1. orthorhombic CoSnTa₂O₈ in Cmcm: r²SCAN+U shear modulus of elasticity 94 GPa, Young's modulus E 244 GPa
2. cubic ScGa₃H in Pm-3m: r2SCAN meta-GGA shear modulus of elasticity 20 GPa, Young's modulus E 55 GPa
3. rhombohedral CsGe₇P₁₅ in R3m: r²SCAN+rVV10 shear modulus of elasticity 35 GPa, Young's modulus E 84 GPa
4. rhombohedral Hg₅Te₄Se in R3m: r²SCAN+rVV10 shear modulus of elasticity 13 GPa, Young's modulus E 35 GPa
5. cubic lithium indium selenide (LiInSe₂) in Fd-3m: r²SCAN+rVV10 shear modulus of elasticity 34 GPa, Young's modulus E 83 GPa
6. tetragonal Ag₂InGaTe₄ in I-4: r2SCAN meta-GGA shear modulus of elasticity 16 GPa, Young's modulus E 42 GPa
7. rhombohedral tungsten sulfoselenide (WSeS) in R3m: r²SCAN+rVV10 shear modulus of elasticity 40 GPa, Young's modulus E 98 GPa
8. ScAlGe in Cmcm: r2SCAN meta-GGA shear modulus of elasticity 63 GPa, Young's modulus E 155 GPa
9. triclinic Zr₂TiS₃Cl₃ in P-1: r²SCAN+rVV10 shear modulus of elasticity 26 GPa, Young's modulus E 63 GPa
10. trigonal Mg₃Nb₆O₁₁ in P-3m1: r²SCAN+rVV10 shear modulus of elasticity 95 GPa, Young's modulus E 246 GPa
11. orthorhombic RbSnF₃ in Pnma: r2SCAN meta-GGA shear modulus of elasticity 10 GPa, Young's modulus E 26 GPa
12. hexagonal Pr₂₃Ir₇Tl₄ in P6₃mc: r2SCAN meta-GGA shear modulus of elasticity 21 GPa, Young's modulus E 56 GPa
13. tetragonal pentamolybdenum trisilicide: r2SCAN meta-GGA shear modulus of elasticity 131 GPa, Young's modulus E 337 GPa [expt.: shear modulus 126 GPa (single crystal, average of single-crystal elastic constants), Young's modulus 323 GPa (single crystal, average of single-crystal elastic constants)]
14. tetragonal ZnAl₂GeN₄ in I-42m: r2SCAN meta-GGA shear modulus of elasticity 117 GPa, Young's modulus E 294 GPa
15. tetragonal CdSiN₂ in I-42d: r²SCAN+rVV10 shear modulus of elasticity 96 GPa, Young's modulus E 247 GPa
16. hexagonal sodium auride (NaAu) in P6₃/mmc: r²SCAN+rVV10 shear modulus of elasticity 14 GPa, Young's modulus E 37 GPa
17. FeNiP6 in C2/m: r2SCAN meta-GGA shear modulus of elasticity 120 GPa, Young's modulus E 284 GPa
18. Ga3Al6Sb5As4 in Imm2: r²SCAN+rVV10 shear modulus of elasticity 38 GPa, Young's modulus E 95 GPa
19. tetragonal CaPt₂Be₂ in I4/mmm: r2SCAN meta-GGA shear modulus of elasticity 64.4 GPa, Young's modulus E 157 GPa
20. rhombohedral Re₃CN in R-3m: r2SCAN meta-GGA shear modulus of elasticity 256 GPa, Young's modulus E 636 GPa
21. monoclinic Sc₄SbSeBr₄ in P2/m: r2SCAN meta-GGA shear modulus of elasticity 11 GPa, Young's modulus E 29 GPa
22. rhombohedral Sc₅Zr₃N₈ in R-3m: r2SCAN meta-GGA shear modulus of elasticity 175 GPa, Young's modulus E 420 GPa
23. cubic Ti₆CuCd in Pm-3: r2SCAN meta-GGA shear modulus of elasticity 58 GPa, Young's modulus E 148 GPa
24. alpha-Bi2O2(SeO3) in Aem2: r²SCAN+rVV10 shear modulus of elasticity 25 GPa, Young's modulus E 65 GPa